compound & symmetry & system & observed & method & remark & result \\
\hline
magnesium silicide MgSi & P2₁/m & - & - & r2SCAN & - & mean energy of a set of vacancies 0.90 eV \\
gold tin selenide AuSn₃Se₂ & I4/mmm & - & - & r²SCAN+rVV10 & - & volume 25 Å³ per atom \\
Pd5Au2Ga & I4/mmm & - & - & r2SCAN & - & formation energy -0.3 eV per atom \\
(001)-oriented HgAg₂GeTe₂S₂ surface & C2 & - & - & r2SCAN & - & surface energy 0.3 J/m² \\
intermetallic TiGa₂ & I4₁/amd & - & - & LDA & - & formation energy -0.5 eV per atom \\
pseudowollastonite-type SrGeO₃ & - & P in an interstitial position & - & r²SCAN, against HSE06's band edges & - & defect's donor level, below the conduction-band bottom 1.75 eV; defect's acceptor level, above the valence-band top 3.97 eV; defect's deepest level, from the nearer band edge 2.20 eV \\
Sr₂GeSe₄ & P2₁/m & - & Sr2GeSe4 (Ama2): volume 28.70 Å³/atom (diffraction) & r²SCAN+rVV10 & - & volume 28 Å³ per atom \\
Mg4Ti5TaO16 & P1 & - & - & HSE06 & - & calculated least direct gap 1.41 eV \\
intermetallic Fe₅Ni₄ & I4/mmm & - & - & r2SCAN & - & net magnetic moment 1.9 μB per atom \\
Cu3Pb & Pmmn & (001) surface & - & r2SCAN & - & work function 4.1 eV \\
scandium tantalum carbide ScTa₂C₃ & C2/m & (131) facet & - & r2SCAN & - & work function 3.6 eV \\
intermetallic CaPtZn & Imma & - & - & r²SCAN+rVV10 & - & net magnetic moment 0.0 μB per atom \\
(011)-oriented intermetallic Pd₆Au₅Bi surface & Immm & - & - & RPBE & - & work function 4.3 eV \\
(105)-oriented intermetallic Sc₂Mg₂Ni surface & I4/mmm & NSP calculation & - & r²SCAN+rVV10 & - & work function 3.6 eV \\
intermetallic WIr₃₁ & Pm3̄m & - & - & r2SCAN & - & calculated band gap 0.0 eV \\
intermetallic Sr₂CuAl₇ & P4̄m2 & N in an interstitial position & - & r2SCAN & - & binding energy of one added N atom 1.25 eV; volume that one added N atom takes up 9.0 Å³; change of the cell's net moment with one N atom added 0.00 μB \\
(100)-oriented intermetallic Mg₂Rh₃Zn surface & Cmmm & - & - & r2SCAN & - & surface energy 1.8 J/m² \\
Ge₃Te₄ & P2₁2₁2₁ & - & - & r²SCAN+rVV10 & - & volume 31 Å³ per atom \\
(100)-oriented intermetallic Sc₃In surface & Pm3̄m & - & - & r2SCAN & - & adsorption energy of H by r2SCAN -0.98 eV; adsorption energy of S by r2SCAN -4.31 eV; adsorption energy of H less that of S by r2SCAN 3.33 eV \\
Ag₃YP₂S₈ & C2/c & - & - & r²SCAN+rVV10 & - & volume 22 Å³ per atom \\
barium yttrium silver sulfide Ba₂YAg₅S₆ & C2/m & - & - & r2SCAN & - & net magnetic moment 0.0 μB per atom \\
beta-CdP₂ & P4₃2₁2 & C in an interstitial position & - & r2SCAN & with the framework broken & binding energy of one added C atom -3.35 eV \\
Li3Pd3Be2 & P-62m & - & - & r2SCAN & - & bulk modulus 89 GPa \\
magnesium zinc oxide Mg₂ZnO₃ & P3̄m1 & - & - & derived from HSE06, and from the study of doping limits (r²SCAN, against HSE06's band edges) & - & span between the two doping limits 3.41 eV \\